DFT results

At the r2SCAN+U level, KCr(CO3)(PO4) [P21] shows a cell volume per atom of 13.0 A^3/atom. At the r2SCAN+U level, SrLa2Co3O9 [P1] shows a cell volume per atom of 11.4 A^3/atom. According to r2SCAN+U, K2NiWO2(PO4)2 [P4_12_12] has a cell volume per atom of 14.1 A^3/atom. At the r2SCAN+rVV10 level, RbCrSnTe3 [P2_1/m] shows a cell volume per atom of 33.5 A^3/atom. At the r²SCAN level, RbB3O5 [P212121] shows a cell volume per atom of 12.8 A^3/atom. When it is measured, the volume is 12.39 Å³/atom (diffraction). At the r2SCAN+U level, Ba2CaCr2O6 [I4/mmm] shows a cell volume per atom of 14.1 A^3/atom. At the r²SCAN level, La4Ni2Cu5 [P2/m] shows a cell volume per atom of 21.1 A^3/atom. At the r²SCAN level, Ag5Al3 [P1] shows a cell volume per atom of 16.4 A^3/atom. According to r2SCAN+rVV10, NaSr2PuTe4 [P2/m] has a cell volume per atom of 34.5 A^3/atom. According to r2SCAN+U, MgCoF5 [P2_1/c] has a cell volume per atom of 11.8 A^3/atom. At the r²SCAN level, RaCu2O2 [I4_1/amd] shows a cell volume per atom of 17.5 A^3/atom. According to r2SCAN+U, SrFe2AmO6 [Pmn2_1] has a cell volume per atom of 11.8 A^3/atom.